Computed values

With HSE06, we obtain for trigonal PbB2O3F2 (space group P31m) a theoretical direct band gap of 7.068 eV and a hole eff. mass (directional harmonic avg.) of 1.597 m₀.
With HSE06, we obtain for PbGeTeO6 (space group P312) a theoretical direct band gap of 3.980 eV and a hole eff. mass (directional harmonic avg.) of 0.606 m₀.
With WC, we obtain for a two-dimensional crystal of Ge2SeTe (in-plane ε_xx = ε_yy = +0.75%) a theoretical direct band gap of 0.779 eV.
With rSCAN, we obtain for trigonal SnTlSbBr6 (space group P312) (lattice parameters set to TlGeSbBr6 values) a theoretical direct band gap of 2.063 eV.
Calculations on triclinic Au3AlO6 (space group P-1) with mBJ yield a theoretical direct band gap of 1.973 eV.
With HSE06+D3(BJ), we obtain for triclinic C8H6BrN3O2 (space group P-1) ((001) biaxial strain, ε = +1.2%) a theoretical direct band gap of 3.996 eV.
With HSE12, we obtain for B1 AlN (uniaxially strained by -3% along [110]) a theoretical direct band gap of 8.121 eV, a hole eff. mass (directional harmonic avg.) of 0.555 m₀, an E_strain of 15.13 meV atom⁻¹ and a stress along the uniaxial loading direction (positive for tension) of -20.39 GPa. In experiments on AlN (F-43m), the smallest direct gap is 5.93 eV (film, spectroscopic ellipsometry).
With PBEsol, we obtain for tetragonal CdPb4Te5 (space group I4/mmm) a theoretical direct band gap of 0.832 eV.
With TASK, we obtain for cubic Rb2SiH6 (space group Fm-3m) (lattice parameters set to Cs2SiH6 values) a theoretical direct band gap of 4.583 eV.
With r2SCAN, we obtain for Nb9AsO25 (space group P4/n) (-3% uniaxial strain along [110]) a theoretical direct band gap of 2.830 eV.
With r2SCAN, we obtain for ZnS (space group P63mc) (+0.75% uniaxial strain along [1-100]) a theoretical direct band gap of 2.692 eV. When unstrained ZnS (zincblende, F-43m) is measured, the band gap is 3.8 eV (direct).
Calculations on triclinic C10H12As2 (space group P-1) with optB86b-vdW yield a theoretical direct band gap of 2.780 eV.
With HSE06+D3(BJ), we obtain for trigonal InSbSSe2 (space group P3m1) (uniaxially strained by -0.5% along [11-20]) a theoretical direct band gap of 0.903 eV, a hole eff. mass (directional harmonic avg.) of 0.512 m₀ and a median optical excitation energy of 3.699 eV.
Calculations on monoclinic WZnO4 (space group P2/c) (at a pressure of 10 GPa) with DSH yield a theoretical direct band gap of 5.270 eV.
Calculations on tetragonal FeAgS2 (space group I-4) with HSE06 yield a theoretical direct band gap of 2.090 eV and a largest local magnetic moment (spin contribution) of 3.750 Bohr magnetons.
With HSE06, we obtain for Na4AuI2Cl (space group P-1) a theoretical direct band gap of 2.756 eV.
Calculations on tetragonal MoW3O12 (space group I4mm) (uniaxial ε_[100] = +2.4%, ε_⊥ = 0) with GW (G₀W₀@r2SCAN) yield a theoretical direct band gap of 1.032 eV and a median optical excitation energy of 5.104 eV.
Calculations on tetragonal Ga2InLu2N5 (space group I4mm) with r2SCAN yield a theoretical direct band gap of 0.863 eV.
Calculations on trigonal Sb4TeSe3Cl4 (space group P3m1) with HSE06+D3 yield a theoretical direct band gap of 1.663 eV and a hole eff. mass (directional harmonic avg.) of 1.087 m₀.
With evGW0@PBEsol, we obtain for rhombohedral Co4P4Se3S (space group R3) (lattice parameters set to Rh4P4Se3S values) a theoretical direct band gap of 1.475 eV.
Calculations on high quartz (SiO2) with rev-vdW-DF2 yield a theoretical direct band gap of 5.723 eV. Experimentally, SiO2 (P42/mnm) has an optical gap of 8.75 eV (single crystal, 290 K, optical absorption threshold).
With HSE06, we obtain for trigonal ZnCd3S3Te (space group P3m1) a theoretical direct band gap of 0.624 eV.
With HSE06+D3(BJ), we obtain for trigonal H2Zn2O3 (space group P-3m1) a theoretical direct band gap of 3.346 eV.
Calculations on tetragonal Ga2In3Sb5 (space group I-4m2) with M06 yield a theoretical direct band gap of 0.203 eV.
Calculations on rhombohedral Ga5In2P7 (space group R3m) (uniaxially strained by +3% along [0001]) with GAM yield a theoretical direct band gap of 1.187 eV.
Calculations on chalcopyrite ZnSiAs2 (under biaxial strain of -3.6% in the (110) plane, other dimensions fixed) with HSEsol yield a theoretical direct band gap of 1.335 eV. As measured, unstrained ZnSiAs2 (chalcopyrite, I-42d) has a smallest direct gap of 2.13 eV (298 K).
Calculations on trigonal Mo3WS7Te (space group P3m1) with HSE06+D3(BJ) yield a theoretical direct band gap of 1.458 eV.
With LDA, we obtain for rhombohedral CuInS2 (space group R-3m) a theoretical direct band gap of 1.171 eV. When CuInS2 (chalcopyrite, I-42d) is measured, the band gap is 1.53 eV.
Calculations on trigonal Hg4MgS5 (space group P3m1) (uniaxially strained by -2% along [1-100]) with r2SCAN (remark: doubtful: the gap is so narrow that the bands may be crossed or inverted) yield a theoretical direct band gap of 0.100 eV.
Calculations on monoclinic Sn2Pb4S3Se3 (space group Cm) ((100) biaxial strain, ε = -0.5%) with r2SCANh+SOC yield a theoretical direct band gap of 0.490 eV.
With vdW-DF, we obtain for LiCd2InSe4 (space group I-42m) (-1.5% biaxial strain in the (001) plane) a theoretical direct band gap of 1.343 eV.
Calculations on orthorhombic C5H3Cl2N (space group Fmm2) with r2SCAN+D3(BJ) yield a theoretical direct band gap of 4.226 eV.